Within PBE, Al7SrBaGe (P4mm) (+3% biaxial strain in the (001) plane) is found to have a lattice strain perpendicular to the (001) planes of -2.164 %. ZrGe2N4 (R3m) was studied in PBEsol (remark: doubtful), where its reciprocal of the direction-averaged inverse hole effective mass equals 1.276 m_e. Within PBE, Ni3PdSi2 (P-3m1) is found to have a density of 7.876 g cm⁻³, a nearest-neighbor distance averaged over all atoms of 2.389 Å, a unit-cell edge length a of 3.947 Å, a c lattice constant of 5.291 Å and an average Pd-site bond length (14 nearest neighbors) of 2.686 Å. Sn3SeTe2 (P-3m1) (on the lattice of Pb3SeTe2) was studied in PBEsol (remark: without LO-TO splitting), where its highest phonon wavenumber at q = 0 (without LO–TO splitting) equals 128 cm⁻¹. Within HSE06@PBE, Al3Ga3P5As (P3m1) is found to have a calculated minimum vertical band gap of 2.216 eV. Within PBEsol, In2PAs (I-42d) is found to have a shear modulus (VRH average) of 29.28 GPa, a Hill-averaged Young's modulus of 75.68 GPa, a C11 of 86.14 GPa, a C12 of 47.83 GPa, a C13 of 48.18 GPa and a C33 of 86.23 GPa. Na2O (Fm-3m) (+2.4% biaxial strain in the (110) plane) was studied in PBE, where its mean atomic volume equals 15.2 A^3/atom. When unstrained Na2O (Fm-3m) is measured, the volume is 14.25 Å³/atom (diffraction). WNbS3Se (P3m1) (+3% biaxial strain in the (0001) plane, other dimensions held) was studied in LDA, where its density of electronic states g(E) within roughly 0.2 eV on either side of the Fermi level equals 0.487 states/eV per atom. AgRb2SbBr6 (Fm-3m) (on the lattice of K2AgSbBr6) was studied in HSE06@PBE, where its calculated bandgap energy equals 1.54 eV. Within TPSS, alpha-molybdenum disilicide (I4/mmm) is found to have a mean atomic volume of 13.3 A^3/atom. When it is measured, the volume is 13.42 Å³/atom (diffraction). NbTiSr2O6 (P4/mmm) (-2% biaxial strain in the (001) plane) was studied in vdW-DF-cx, where its density of electronic states g(E) within roughly 0.2 eV on either side of the Fermi level equals 0.194 states/eV per atom. Within PBEsol, RuTi (Pm-3m) (on the lattice of ZrRu) is found to have a density of electronic states g(E) within roughly 0.2 eV on either side of the Fermi level of 0.275 states/eV per atom and an average Fermi velocity of 5.756 10⁵ m/s. HgZn5S4Se2 (Cm) (+1.5% biaxial strain in the (001) plane, other dimensions held) was studied in PBE+D3, where its calculated minimum vertical band gap equals 1.077 eV. Cd4MgBaSb4 (P2/m) was studied in PET-OMat-S (machine-learned potential), where its lowest Γ-point phonon frequency excluding acoustic modes (imaginary reported as negative) equals -59.41 cm⁻¹. Within PBEsol, NbTiSi2 (Immm) (-1.2% uniaxial strain along [010]) is found to have a unit-cell edge length a of 3.544 Å, a cell length b of 4.425 Å, a c lattice constant of 7.531 Å, a density of 5.539 g cm⁻³, a nearest-neighbor distance averaged over all atoms of 2.574 Å and a shortest Nb–neighbor distance in the first coordination shell of 2.608 Å. Ti2TaZrSi4 (Fmmm) was studied in PBE (remark: doubtful: it includes the strain energy of another functional's geometry), where its energy relative to the ordered Pmmm structure equals 9.708 meV/atom. Within PBEsol, HfAl2SrO6 (R32) (at 12 GPa) is found to have a calculated minimum vertical band gap of 4.011 eV. Within PBEsol, MoCo3GeSi3 (R3) is found to have a unit-cell edge length a of 6.396 Å, a c lattice constant of 8.135 Å, a density of 7.425 g cm⁻³ and a nearest-neighbor distance averaged over all atoms of 2.322 Å. PbSiC2 (P3m1) was studied in PBEsol, where its bulk modulus B equals 145 GPa. Within PET-OMat-S (machine-learned potential), VTa3O10 (Pm) (+1.2% biaxial strain in the (001) plane) is found to have an elastic strain energy of 2.774 meV/atom and an average in-plane stress (tensile positive) of 2.622 GPa. Zn2CaP2 (P-3m1) was studied in GLLB-SC, where its CBM effective mass equals 0.33 m_e. Within PBEsol, Nb2CN (P3m1) (+3.6% uniaxial strain along [1-100]) is found to have a mean atomic volume of 13.4 A^3/atom. MnNiZn2Te4 (Pmm2) was studied in PBE (remark: doubtful), where its longest center-to-vertex distance in the Zn coordination polyhedron equals 2.681 Å. CdCu3Ge4O8 (Pm) was studied in PBE, where its calculated bandgap energy equals 0.00 eV. GaB3N2Sb2 (Pmm2) was studied in rVV10, where its density of electronic states g(E) within roughly 0.2 eV on either side of the Fermi level equals 0.107 states/eV per atom. Within PBE, Ag3Co3Sn2 (R3m) (no spin) is found to have a unit-cell edge length a of 4.430 Å, a c lattice constant of 22.16 Å, a density of 9.758 g cm⁻³ and a nearest-neighbor distance averaged over all atoms of 2.655 Å. Ga2TeS (P4/mmm) was studied in PBEsol, where its mean atomic volume equals 21.2 A^3/atom. Within PBEsol, γ-yttrium pyrosilicate is found to have a minimum pair distance r_min around Y sites of 2.236 Å. NiMgO2 (R-3m) (+2.4% biaxial strain in the (0001) plane) was studied in mBJ, where its net spin moment equals 0.00 Bohr magnetons per atom. Within PBEsol, Zn2ScSe3F (P-6m2) (at 4 GPa) is found to have a calculated bandgap energy of 0.97 eV. Within LDA, Sc2InN3 (C2/m) (+0.8% biaxial strain in the (001) plane) is found to have a mean atomic volume of 11.4 A^3/atom. GaCdInO4 (R3m) was studied in LDA, where its calculated minimum vertical band gap equals 0.748 eV.